Computed values

Calculations on Sr2InN (space group Cmcm) with r2SCAN meta-GGA yield a bulk modulus of 39 GPa.

With r2SCAN meta-GGA, we obtain for V5Si4 (space group Pnma) a bulk modulus of 162 GPa.

With r2SCAN meta-GGA, we obtain for NaCl-type LiBr a bulk modulus of 28 GPa. Experimentally, it has a bulk modulus of 24.1 GPa (ultrasonic).

Calculations on Nb3S5 (space group P1) with r2SCAN meta-GGA yield a bulk modulus of 90 GPa.

Calculations on Ni4GaGe (space group Cmcm) with r2SCAN meta-GGA yield a bulk modulus of 181 GPa.

Calculations on Hg8Cd3VTe12 (space group P1) with r²SCAN+rVV10 yield a bulk modulus of 41 GPa.

Calculations on Mn3Co4Al (space group I4/mmm) with r2SCAN meta-GGA yield a bulk modulus of 202 GPa.

With r2SCAN meta-GGA, we obtain for Al35As36P (space group P-3m1) a bulk modulus of 93 GPa.

Calculations on NbMoO4 (space group Cmmm) with r²SCAN+U+rVV10 yield a bulk modulus of 227 GPa.

Calculations on Hf15MoO32 (space group P1) with r2SCAN meta-GGA yield a bulk modulus of 212 GPa.

Calculations on YTi5N4 (space group C2/m) with r2SCAN meta-GGA yield a bulk modulus of 191 GPa.

Calculations on HfZr23N12 (space group Pmm2) with r2SCAN meta-GGA yield a bulk modulus of 184 GPa.

With r²SCAN+rVV10, we obtain for Sr4As3 (space group Pbam) a bulk modulus of 39 GPa.

Calculations on ScV2Ga4 (space group I4/mmm) with r2SCAN meta-GGA yield a bulk modulus of 110 GPa.

Calculations on Ni15CoSi8O32 (space group C2/m) with r²SCAN+U yield a bulk modulus of 224 GPa.

With r2SCAN meta-GGA, we obtain for Fe31Pd32Sb (space group I4/mmm) a bulk modulus of 175 GPa.

With r²SCAN+rVV10, we obtain for ZnIn3AsSe4 (space group P1) a bulk modulus of 37 GPa.

With r2SCAN meta-GGA, we obtain for HfPdCu (space group P4/nmm) a bulk modulus of 158 GPa.

Calculations on KCuHfTe3 (space group P21/m) with r²SCAN+rVV10 yield a bulk modulus of 30 GPa.

With DFT (PBEsol), we obtain for Ca2NiGe2 (space group C2/m) a bulk modulus of 64 GPa.

With r²SCAN+D4, we obtain for Ga2S3 (space group R-3m) a bulk modulus of 46 GPa. In experiments on Ga2S3 (Cc), the bulk modulus is 49 GPa (powder, high-pressure X-ray diffraction data of Lai et al.).

Calculations on KCu2Ga3 (space group Cmcm) with r2SCAN meta-GGA yield a bulk modulus of 66 GPa.

Calculations on ThGeS (space group I4/mmm) with r²SCAN+rVV10 yield a bulk modulus of 109 GPa.

With r2SCAN meta-GGA, we obtain for LaIr3B2 (space group P6/mmm) a bulk modulus of 246 GPa.

Calculations on MgCu2Ge2 (space group I4/mmm) with r2SCAN meta-GGA yield a bulk modulus of 94 GPa.

Calculations on Y2Sc3Rh2 (space group C2/m) with DFT (PBEsol) yield a bulk modulus of 71 GPa.

Calculations on NdAu2Al2 (space group P4/nmm) with r2SCAN meta-GGA yield a bulk modulus of 109 GPa.

Calculations on ZnMnTeO6 (space group P-31c) with r²SCAN+U yield a bulk modulus of 151 GPa.

Calculations on Ir16Si15Sb (space group Cm) with r2SCAN meta-GGA yield a bulk modulus of 220 GPa.

With r2SCAN meta-GGA, we obtain for Ca2Pt3Sn5 (space group Pnma) a bulk modulus of 92 GPa.

Calculations on Zn3TeS2 (space group Cmc21) with r2SCAN meta-GGA yield a bulk modulus of 67 GPa.

With r2SCAN meta-GGA, we obtain for Sr2NiRh2 (space group Cmce) a bulk modulus of 69 GPa.